Computed values

Q: What does HSE06 give for CuInGeS4 (I-4, No. 82)?
A: The calculated band gap is 2.44 eV.

Q: What does GW (G0W0 from r²SCAN) give for KLiO (Cmce, No. 64) (start: r²SCAN)?
A: The calculated band gap is 5.20 eV.

Q: What does HSE06 give for Cs8FeAu8I16Br7 (P1, No. 1)?
A: The calculated band gap is 0.00 eV.

Q: What does r²SCAN give for Ni3CuN (Pm-3m, No. 221)?
A: The calculated band gap is 0.00 eV.
As measured, it has a band gap of 0 eV (perovskite, a metal, no gap).

Q: What does HSE06 give for Nd5CuTe4 (I4/m, No. 87) (remark: 4f levels left out)?
A: The calculated band gap is 0.00 eV.

Task: estimate the HSE06 result for Mo3ReSb4O4F36 (P1, No. 1).
Answer: calculated band gap 2.56 eV

Task: estimate the HSE06 result for Li4ZrTiN4 (P-3m1, No. 164).
Answer: calculated band gap 2.15 eV

Task: estimate the HSE06 result for Ruddlesden-Popper K3Zn2F7.
Answer: calculated band gap 6.67 eV

Task: estimate the HSE06 result for FePd15Se32 (P-1, No. 2).
Answer: calculated band gap 0.59 eV

Task: estimate the HSE06 result for Ag2HgSiSe4 (Pc, No. 7).
Answer: calculated band gap 1.40 eV

Task: estimate the G0W0 with spin-orbit coupling result for Sr3Se2O9 (P6_3/mmc, No. 194).
Answer: calculated band gap 4.87 eV

Q: What does HSE06 give for MgZnO2 (P3m1)?
A: The calculated band gap is 3.56 eV.
Measurements on Mg0.5Zn0.5O (alloy) find a band gap of 4.5 eV (film, metastable solid solution).

Task: estimate the G0W0 with spin-orbit coupling result for Cs2(SH)I (P2_1/m, No. 11).
Answer: calculated band gap 5.93 eV

Task: estimate the an optimally tuned hybrid with spin-orbit coupling result for Sc3RhO6 (Ia-3).
Answer: calculated band gap 3.19 eV

Task: estimate the HSE06 result for La3NdO6 (R-3, No. 148) (remark: 4f levels left out).
Answer: calculated band gap 5.11 eV

Task: estimate the HSE06 result for 2H-AgInO2 (P63/mmc).
Answer: calculated band gap 1.68 eV
When AgInO2 (α, delafossite, R-3m) is measured, the band gap is 1.92 eV.

Task: estimate the DD-r²SCANH with spin-orbit coupling result for BaSe2S (P-42_1m, No. 113).
Answer: calculated band gap 2.20 eV

Q: What does HSE06 give for orthorhombic perovskite potassium metaniobate?
A: The calculated band gap is 3.42 eV.

Task: estimate the HSE06 result for Li2NiSnO4 (P2/m, No. 10).
Answer: calculated band gap 3.87 eV

Q: What does DD-RSH-CAM with spin-orbit coupling give for Rb2ZnSnTe4 (I-42m, No. 121)?
A: The calculated band gap is 1.79 eV.

Task: estimate the HSE06 result for Mg2HfO4 (P4_122, No. 91).
Answer: calculated band gap 6.52 eV

Q: What does G0W0 with spin-orbit coupling give for BaSrTa2O7 (Immm, No. 71)?
A: The calculated band gap is 4.22 eV.

Task: estimate the DD-RSH-CAM with spin-orbit coupling result for ZnSb4(NH3)6S7 (P-1, No. 2).
Answer: calculated band gap 3.05 eV

Q: What does DD-r²SCANH with spin-orbit coupling give for ordered Cd0.5Zn0.5Te (I-42d, No. 122)?
A: The calculated band gap is 1.80 eV.

Task: estimate the r²SCAN result for HgPb4 (R-3m, No. 166).
Answer: calculated band gap 0.00 eV

Q: What does HSE06 give for PbLa24Ti11O60 (Pm, No. 6)?
A: The calculated band gap is 4.01 eV.

Task: estimate the GW (G0W0 from r²SCAN) result for Bi2OS2 (P4/nmm, No. 129) (start: r²SCAN).
Answer: calculated band gap 1.29 eV
Experiment gives it an optical gap of 0.99 eV (from a Tauc plot that assumes a direct transition, at an unstated temperature, by diffuse reflectance, on a powder).

Q: What does r²SCAN give for CaZnPb (P63mc)?
A: The calculated band gap is 0.00 eV.

Task: estimate the HSE06 result for Bi4B6O15 (C2/c, No. 15).
Answer: calculated band gap 4.64 eV

Q: What does HSE06 give for CaSn4Te5 (R-3m, No. 166)?
A: The calculated band gap is 0.57 eV.

Task: estimate the G0W0 with spin-orbit coupling result for CsHgScTe3 (Cmcm, No. 63).
Answer: calculated band gap 1.70 eV

Q: What does DD-RSH-CAM with spin-orbit coupling give for scheelite-type yttrium vanadate (I4_1/a, No. 88)?
A: The calculated band gap is 5.71 eV.
Measurements on YVO4 (I41/amd) find an optical gap of 3.78 eV (at an unstated temperature, by optical absorption, on a single crystal).